First-principles data

WTa, film with its surfaces parallel to the (100) planes, thickness ~10 Å, Ti replacing the outermost Ta atoms by DFT (PBEsol) → work function 3.84 eV
TiVGeSi3 (C2), (100) surface, 4.2 Å film by WC → work function 4.40 eV
Al6Ni3CoRu2(010) (Cmmm), 12.5 Å thick film by DFT (PBEsol) → work function 4.80 eV
B2 FeCo(110), 11.9 Å thick film by DFT-LDA → work function 4.93 eV
rhombohedral bismuth(0001) (R-3m), 15.3 Å thick film by DFT (PBE) → work function 3.88 eV [experiment: Bi (R-3m): work function 4.25 eV (photoelectric)]
GeSb2SeTe3 (R3m), 2D sheet, 2 ML by WC (remark: doubtful) → work function 4.00 eV
Mo (Im-3m), (110) surface, 6.7 Å film by DFT (PBEsol) → work function 4.78 eV [experiment: work function 4.95 eV ((110) face)]
PtTe (R-3m), sheet, 2 layers by DFT (PBE) → work function 4.54 eV
NbHfSe4, 2D sheet by DFT (PBEsol) → work function 5.06 eV
fcc ruthenium(110), 8.0 Å thick film by DFT (PBE) → work function 4.35 eV [experiment: Ru (hcp, P63/mmc): work function 4.8 eV (polycrystal)]
NbTaN2, film with its surfaces parallel to the (10-10) planes, thickness ~10 Å, P replacing the outermost N atoms by DFT-LDA → work function 5.16 eV
Hg2Th, film with its surfaces parallel to the (11-20) planes, thickness ~7 Å, In replacing the outermost Hg atoms by r²SCAN+SOC → work function 4.02 eV
Ni2Y2SiTe(11-20) (R3m), 4.3 Å thick film by DFT-LDA → work function 3.23 eV
monoclinic tungsten diphosphide(100), 14.8 Å thick film by DFT (PBEsol) → work function 4.66 eV
Fe2CaP2, film with its surfaces parallel to the (101) planes, thickness ~7 Å, As replacing the outermost P atoms by DFT (PBE) → work function 4.59 eV
SbAsP2 (P1), 2D sheet, 3 ML by PBE+D3(BJ) (remark: doubtful) → work function 3.66 eV
K (Im-3m), (111) surface, 12.2 Å film by r2SCAN meta-GGA (remark: doubtful: the k-mesh, or the interpolation on it, may be too coarse) → work function 2.22 eV [experiment: K (A2 (bcc), Im-3m): work function 2.25 eV (photoelectric)]
Pd2LaAs2(100) (I4/mmm), 12.7 Å thick film by RPBE → work function 3.62 eV
CoMnBe2(110) (Fm-3m), 5.6 Å thick film by DFT (PBE) → work function 4.80 eV
TiIrSi2 (P21/m), (010) surface, 6.0 Å film by DFT (PBE) → work function 4.76 eV
B1 indium nitride(001), 9.4 Å thick film by DFT (PBE) → work function 4.27 eV
NbScS4 (P2/m), 2D sheet, 2 ML by rev-vdW-DF2 → work function 6.27 eV
zirconium digermanide (ZrGe2) (Cmcm), (010) slab, 7.4 Å thick film by DFT (PBE) → work function 4.02 eV
TlNi2S2, film with its surfaces parallel to the (101) planes, film thickness ~7 Å by DFT (PBEsol) → work function 4.85 eV
BiInPBr, sulfur dopant on a bromine site (SBr) in a sheet, +2% in-plane biaxial strain, 11.1% S doping by DFT (PBEsol) (remark: doubtful) → work function 5.35 eV
AlAu2, film with its surfaces parallel to the (110) planes, film thickness ~9 Å by DFT-LDA → work function 5.00 eV
NbTa2TiO8(010) (Imm2), 6.9 Å thick film by r2SCAN meta-GGA → work function 3.74 eV
Co2NiSiGe(11-20) (P3m1), 3.8 Å thick film by DFT (PBEsol) → work function 4.77 eV
MoVN2(11-20) (P6_3/mmc), 5.6 Å thick film by DFT (PBE) → work function 3.88 eV
ZrSnS2Se2 (Pm), sheet, 2 layers by DFT-LDA (remark: doubtful) → work function 6.46 eV
NbTaP2(010) (Cm), 5.0 Å thick film by DFT (PBE) → work function 4.60 eV
WTa2Si6(001) (C222), 19.6 Å thick film by AM05 → work function 3.90 eV